Experiment gives unstrained LaF3 (P63/mmc) a volume of 13.70 Å³/atom (diffraction). When lanthanum fluoride (LaF₃) (space group P6₃/mmc, #194) ([0001] axis strained uniaxially by -2%) is calculated with MACE-MPA-0 (machine-learned potential), the average volume per atom is 14 Å3/atom.

We ran hybrid DFT (HSE06) on MnP-type MoAs (space group Pnma) (-2% biaxial strain in the (001) plane) and found that its average volume per atom is 16 Å3/atom.

We ran PET-OMat-S (machine-learned potential) on cesium copper zirconium telluride (Cs₂Cu₂ZrTe₄) (space group C222, #21) (-2.25% isotropic strain within the (001) plane) and found that its average volume per atom is 34 Å3/atom.

When Si3Ge7 (space group I-4m2) (+2.4% uniaxial strain along [100]) is calculated with PET-OMAD-S (machine-learned potential), the average volume per atom is 22 Å3/atom.

When platinum zinc germanide (Pt₂ZnGe₂) (space group P3̄m1, #164) (at 8 GPa) is calculated with hybrid DFT (HSE06), the average volume per atom is 16 Å3/atom.

We ran SevenNet-l3i5+D3(BJ) (machine-learned potential) on NaScPb2O6 (space group R3) and found that its average volume per atom is 13 Å3/atom.

We ran PET-OMAD-S (machine-learned potential) on Zn₂PN₃ (space group Cmc2₁, #36) and found that its average volume per atom is 10 Å3/atom.

When niobium gold carbide (Nb₂AuC) (space group P6₃/mmc, #194) is calculated with DFT (r2SCAN), the average volume per atom is 15 Å3/atom.

In the lab, As2Se3 (C2/m) shows a volume of 23.13 Å³/atom (diffraction). We ran HSE06+D3 on As₂Se₃ (space group C2/m, #12) and found that its average volume per atom is 24 Å3/atom.

We ran DFT-PBEsol on intermetallic PtCoNi₂Al₄ (space group Amm2, #38) and found that its average volume per atom is 12 Å3/atom.

We ran MACE-MPA-0 (machine-learned potential) on In₆GaP₂Sb₅ (space group R3m, #160) and found that its average volume per atom is 32 Å3/atom.

When Ni₄Au₂CuAgPb₈ (space group C2/m, #12) (at 2 GPa) is calculated with DFT (r2SCAN), the average volume per atom is 21 Å3/atom.